Simulation summary

PBE gives K2CuAs (Cmcm) a lattice constant a of 10.15 Å, a lattice constant b of 7.623 Å, a lattice constant c of 5.960 Å, a density of 3.120 g/cm³, a mean distance to the nearest neighbour of 2.892 Å and a shortest distance from Cu to its first shell of neighbours of 2.357 Å.
PBEsol gives FeGeSi (Fmmm) (+1.5% biaxial strain in the (001) plane) a lattice constant a of 4.859 Å, a lattice constant b of 8.114 Å, a lattice constant c of 8.013 Å, a density of 6.584 g/cm³, a mean distance to the nearest neighbour of 2.458 Å and a shortest distance from Ge to its first shell of neighbours of 2.465 Å.
PBEsol predicts that orthorhombic WMoGeSi3 (Amm2) (-0.5% biaxial strain in the (100) plane) has a lattice constant a of 4.570 Å, a lattice constant b of 4.539 Å, a lattice constant c of 7.869 Å, a density of 8.885 g/cm³, a mean distance to the nearest neighbour of 2.596 Å and a shortest distance from Si to its first shell of neighbours of 2.571 Å.
PBEsol predicts that NbWMo5 (Fmm2) (+1.6% uniaxial strain along [001]) has a lattice constant a of 3.136 Å, a lattice constant b of 4.425 Å, a lattice constant c of 31.72 Å, a density of 11.41 g/cm³, a mean distance to the nearest neighbour of 2.712 Å and a shortest distance from W to its first shell of neighbours of 2.712 Å.
PBE predicts that a sheet of SnGeSe2 (+2% uniaxial strain along a shortest lattice vector) has a lattice constant a of 4.190 Å, a lattice constant b of 4.352 Å, a mean distance to the nearest neighbour of 2.627 Å, a height between the outermost atoms of 2.690 Å, a shortest distance from Ge to its first shell of neighbours of 2.543 Å and a longest distance from Ge to its first shell of neighbours of 2.711 Å.
PBE predicts that trigonal Zr2InS3 (P-3m1) (at 0.5 GPa) has a lattice constant a of 3.667 Å, a lattice constant c of 11.24 Å, a density of 4.989 g/cm³, a mean distance to the nearest neighbour of 2.716 Å, a shortest distance from In to its first shell of neighbours of 3.391 Å and a longest distance from In to its first shell of neighbours of 3.667 Å.
PBE gives hexagonal TiNbAlC (P63mc) a lattice constant a of 3.078 Å, a lattice constant c of 13.92 Å, a density of 5.227 g/cm³ and a mean distance to the nearest neighbour of 2.322 Å.
PBE predicts that orthorhombic HfPdSi (Pnma) (at 10 GPa) has a lattice constant a of 6.473 Å, a lattice constant b of 3.819 Å, a lattice constant c of 7.488 Å, a density of 11.23 g/cm³ and a mean distance to the nearest neighbour of 2.531 Å. Measurements on HfPdSi (Pnma) find a = 6.57, b = 3.874, c = 7.565 Å (diffraction, on the paper's own axes).
PBE+U predicts that orthorhombic RbFeGeO4 (Pnma) has a lattice constant a of 8.993 Å, a lattice constant b of 5.830 Å and a lattice constant c of 9.926 Å.
PBEsol predicts that trigonal AuCuSn2 (P-3m1) has a lattice constant a of 4.226 Å, a lattice constant c of 5.249 Å, a density of 10.18 g/cm³, a mean distance to the nearest neighbour of 2.671 Å, a shortest distance from Sn to its first shell of neighbours of 2.717 Å and a longest distance from Sn to its first shell of neighbours of 2.828 Å. Experiment gives it a = 4.26, c = 5.269 Å (single crystal, X-ray diffraction).
PBEsol gives tetragonal Sr3CuFe2O6 (P4/mmm) (+0.8% biaxial strain in the (001) plane) a lattice constant a of 3.885 Å, a lattice constant c of 10.29 Å, a density of 5.710 g/cm³, a mean distance to the nearest neighbour of 2.098 Å, a shortest distance from O to its first shell of neighbours of 1.943 Å and a longest distance from O to its first shell of neighbours of 1.944 Å.
PBE gives CGe2Si2 (R3m) (at 1 GPa) a lattice constant a of 3.599 Å, a lattice constant c of 45.64 Å, a density of 4.154 g/cm³, a mean distance to the nearest neighbour of 2.147 Å and a mean distance from the C site to its 4 nearest neighbours of 2.098 Å.